We ran DFT-PBEsol on Li3 S5 Se1 V3 (Cm) and found that its average volume per atom is 15 Å³ per atom.
When Bi2 Sn3 (Pn-3m) (+4.5% uniaxial strain parallel to [111]) is calculated with DFT-PBE, the average volume per atom is 39 Å³ per atom.
When Hf1 O6 Sn1 Zn2 (R3) ((10-10) in-plane biaxial strain of -0.8%) is calculated with DFT-PBE, the average volume per atom is 12 Å³ per atom.
When anatase TiO2 (I41/amd) (+1% uniaxial strain along [110]) is calculated with DFT-PBE, the average volume per atom is 12 Å³ per atom. Measurements on unstrained TiO2 (I41/amd) find a volume of 11.36 Å³/atom (diffraction).
We ran DFT-PBE on Co2 Fe2 Ge2 Nd1 (Pnnm) and found that its average volume per atom is 15 Å³ per atom.
We ran DFT-PBEsol on Ta1 Ti1 (Pmmn) and found that its average volume per atom is 17 Å³ per atom.
We ran DFT-PBEsol on ordered GaAs0.25Sb0.75 (Cm) (at 1 GPa) and found that its average volume per atom is 27 Å³ per atom.
We ran rigid-ion Morse (force field) on O6 Sn1 Sr2 Ti1 (I4/m) (at 4 GPa) and found that its average volume per atom is 12 Å³ per atom.